Calculations on Ag2Cu3PdSn2 [Pm] with MACE-MPA-0 (machine-learned potential) yield a bulk elastic modulus of 92 GPa.
Calculations on Na$_{2}$AlBZrO$_{6}$ [R3m] with PBE0@PBE yield a theoretical smallest direct gap of 5.382 eV.
With GGA-PBEsol, we obtain for L12 Pt$_{3}$V a net spin moment of 0.3 μB/atom. Measurements on Pt3V (Pm-3m) find a saturation moment per atom of 0.0253 μB (Cu3Au type, atomically ordered).
With GLLB-SC, we obtain for SnSi4Ge5 [I-4] (+1.6% uniaxial strain along [001], other dimensions held) a directional harmonic mean hole mass ⟨1/m$_{h}$*⟩⁻¹ of 0.138 mₑ.
With GGA-PBE, we obtain for Sn$_{6}$Y$_{3}$N$_{11}$ [P4bm] (remark: doubtful: it includes the strain energy of another functional's geometry) a ΔH$_{f}$ of -0.1 eV atom⁻¹.
With PBE+D3(BJ), we obtain for trigonal Se [P3221] (at 1 GPa) a unit cell dimension a of 3.965 Å, a c lattice constant of 5.143 Å, a calculated density of 5.619 g cm⁻³, an average nearest-neighbor distance ⟨d$_{NN}$⟩ of 2.453 Å and a smallest separation between any selenium atom and another atom of 2.453 Å. When Se (hexagonal A8, P3121) at ambient pressure is measured, a = 4.366, c = 4.954 Å. When Se (α, blue, hexagonal, P3121) at ambient pressure is measured, the density is 4.79 g/cm³ (293 K).
With GGA-PBE, we obtain for ordered Mg$_{0.25}$Zn$_{0.75}$O [Pm] (under +4.5% shear between [100] and [001]) a directional harmonic mean hole mass ⟨1/m$_{h}$*⟩⁻¹ of 0.657 mₑ, a strain energy per atom of 3.010 meV/atom and a shear component of the stress tensor of 1.737 GPa.
With r²SCAN, we obtain for Mo$_{4}$BCP$_{2}$ [P$\bar{3}$m1] a DOS near E$_{F}$ (about ±0.2 eV) of 0.626 states/eV per atom.
Calculations on Nb3Au [Pm-3n] (-3% uniaxial strain along [111]) with r²SCAN yield a volume of 18 Å^3/atom. In experiments on unstrained Nb3Au (Pm-3n), the volume is 17.73 Å³/atom (diffraction).
Calculations on BiIn2GaO6 [R3] with GGA-PBE yield an electron band mass of 1.07 mₑ.
Calculations on HfZr3O8 [P1] with GGA-PBE yield a maximum distance from Hf to its first-shell neighbors of 2.265 Å.
With LDA, we obtain for WZ GaAs a wavenumber of the lowest-lying optical phonon at the Brillouin zone centre (negative if imaginary) of 54.20 cm^-1.
Calculations on PbZnTe2 [P-4m2] with PET-OMat-S (machine-learned potential) yield a wavenumber of the lowest-lying optical phonon at the Brillouin zone centre (negative if imaginary) of 33.79 cm^-1.
Calculations on Cd$_{2}$Mg$_{5}$O$_{7}$ [R$\bar{3}$m] with MACE-MPA-0 (machine-learned potential) yield a volume of 11 Å^3/atom.
With HSE06, we obtain for SnTiS$_{4}$ [P3m1] a theoretical VBM–CBM gap of 1.1 eV.
Calculations on Mo$_{2}$AlCuSe$_{8}$ [P2] with r²SCAN yield a DOS near E$_{F}$ (about ±0.4 eV) of 0.567 states/eV per atom.
Calculations on GaB5N4As2 [Amm2] with PET-MAD-S 1.6 (machine-learned potential) (remark: doubtful: it includes the strain energy of another functional's geometry) yield a ΔH$_{f}$ of -0.1 eV atom⁻¹.
Calculations on GeBr4 [P21/c] (at 1 GPa) with r2SCAN+D3(BJ) yield a theoretical VBM–CBM gap of 3.3 eV.
Calculations on Ta2O5 [Pmmn] (-0.75% biaxial strain in the (100) plane) with rev-vdW-DF2 yield an electron band mass of 0.42 mₑ.
With GGA-PBE, we obtain for CrFeCuGa [P4mm] (at 8 GPa) a net spin moment of 0.0 μB/atom.
Calculations on a sheet of C (uniaxially strained in-plane by -2%, normal to a shortest lattice vector) with LCBOP (force field) (remark: without LO-TO splitting) yield a highest optical phonon frequency at Γ of 1632 cm^-1.
With GGA-PBEsol, we obtain for cubic Pt$_{3}$Al (lattice fixed to that of FePt$_{3}$) a wavenumber of the lowest-lying optical phonon at the Brillouin zone centre (negative if imaginary) of 107.6 cm^-1.
With PW91, we obtain for Al$_{3}$Ni$_{2}$Co$_{2}$ [R$\bar{3}$m] (+2.4% isotropic strain within the (0001) plane) a net spin moment of 0.3 μB/atom.
Calculations on SnPbI$_{6}$ [R3] ([11$\bar{2}$0] axis strained uniaxially by -2.4%) with GW (G0W0 from PBE) yield a theoretical smallest direct gap of 1.711 eV.
Calculations on Pd$_{2}$Mn [Pnma] with r²SCAN yield a DOS near E$_{F}$ (about ±0.4 eV) of 0.384 states/eV per atom and a largest local magnetic moment (spin contribution) of 4.082 μB. Measurements on Pd2Mn (Pnma) find an ordered moment of 4 μB (orthorhombic, powder, for Mn, sample with 32 at% Mn, neutron diffraction).
Calculations on SnTaPb$_{2}$O$_{6}$ [P4/mmm] with r²SCAN yield a volume of 14 Å^3/atom.
Calculations on w-BN [P63mc] with GW (G0W0 from PBEsol) yield a theoretical VBM–CBM gap of 6.7 eV. When BN (hexagonal, P63/mmc) is measured, the band gap is 6.4 eV (approximate).
With MACE-MPA-0 (machine-learned potential), we obtain for AlGaScN$_{3}$ [I4mm] ([110] axis strained uniaxially by -1.5%) a volume of 10 Å^3/atom.
With MACE-MPA-0 (machine-learned potential), we obtain for SnZnSc$_{2}$O$_{6}$ [P$\bar{6}$m2] a volume of 13 Å^3/atom.
Calculations on Pt$_{3}$Co$_{5}$SiGe$_{3}$ [P3m1] with MACE-MPA-0 (machine-learned potential) yield a stiffness matrix element C44 of 44.38 GPa, a ν$_{H}$ of 0.419, a longitudinal sound velocity v$_{l}$ (polycrystalline) of 4.420 km/s, a transverse wave speed c$_{T}$ in a polycrystalline solid of 1.651 km/s and a Θ$_{D}$ (elastic) of 235.8 K.
With GGA-PBE, we obtain for InGaSc2N4 [R3m] a directional harmonic mean hole mass ⟨1/m$_{h}$*⟩⁻¹ of 0.548 mₑ.
Calculations on galena (PbS) [Fm$\bar{3}$m] with GW (G0W0 from LDA) yield a theoretical VBM–CBM gap of 0.9 eV. Experiment gives it a band gap of 0.41 eV (powder, diffuse reflectance).